GaMgPt2 (P4/mmm, tetragonal), with the lattice vectors of Pt2AgGa / LAK / N(E) within ~0.2 eV of E_F: 0.241 states/eV per atom / average Fermi velocity: 9.166 10⁵ m/s
Ag3Ru3MoTa (P-6m2, hexagonal) / PET-OMAD-S (machine-learned potential) (remark: without LO-TO splitting) / highest optical phonon frequency at Γ: 242 cm⁻¹
CaBaAs2 (P-6m2, hexagonal), +2% strain along [1-100], no Poisson relaxation / DFT (LDA) (remark: without LO-TO splitting) / highest optical phonon frequency at Γ: 226 cm⁻¹
Au4S4IBr3 (P1, triclinic) / optB86b-vdW (remark: doubtful: it includes the strain energy of another functional's geometry) / formation energy: -0.2 eV atom⁻¹
Rh4SrP3 (P4/mmm, tetragonal) / DFT (LDA) / mean atomic volume: 16 Å^3/atom
WVC (P31m, trigonal) / DFT (r2SCAN) / mean atomic volume: 12 Å^3/atom
SrMg2Sn2 (I4/mmm) / DFT (r2SCAN) / formation energy: -0.5 eV atom⁻¹
VNb3Ta2N6 (P-6m2, hexagonal) / HISS / theoretical bandgap: 0.0 eV
Nb2CN (P3m1, trigonal) / DFT (r2SCAN) / mean atomic volume: 14 Å^3/atom
AgNi2Co3 (P4/mmm) / MACE-MPA-0 (machine-learned potential) / C44: 98.60 GPa / isotropic Poisson ratio (VRH): 0.298 / polycrystalline longitudinal elastic wave velocity v_l: 5.633 km s⁻¹ / aggregate shear-wave velocity V_S: 3.019 km s⁻¹ / Θ_D (elastic): 436.3 K
InB3P2As2 (P3m1, trigonal) / hybrid DFT (HSE06) / theoretical bandgap: 0.0 eV
In3NaP2Te2 (P-4m2, tetragonal) / hybrid DFT (HSE06) (remark: without LO-TO splitting) / highest optical phonon frequency at Γ: 314 cm⁻¹
Ti6AgGa (P-6m2) / DFT (LDA) (remark: doubtful: it includes the strain energy of another functional's geometry) / formation energy: -0.1 eV atom⁻¹
rock-salt ZnTe (Fm-3m) / AM05 (remark: without LO-TO splitting) / highest optical phonon frequency at Γ: 97 cm⁻¹ [experiment: ZnTe (zinc blende, F-43m): highest zone-centre phonon = 177 cm⁻¹ (single crystal, 300 K, off-resonance Raman)]
PtCoCaO6 (P312, trigonal) / r2SCAN+rVV10 / magnetic moment: 0.3 Bohr magnetons per atom
Ag3Cu2 (C2/m, monoclinic) / DFT (PBEsol) / theoretical bandgap: 0.0 eV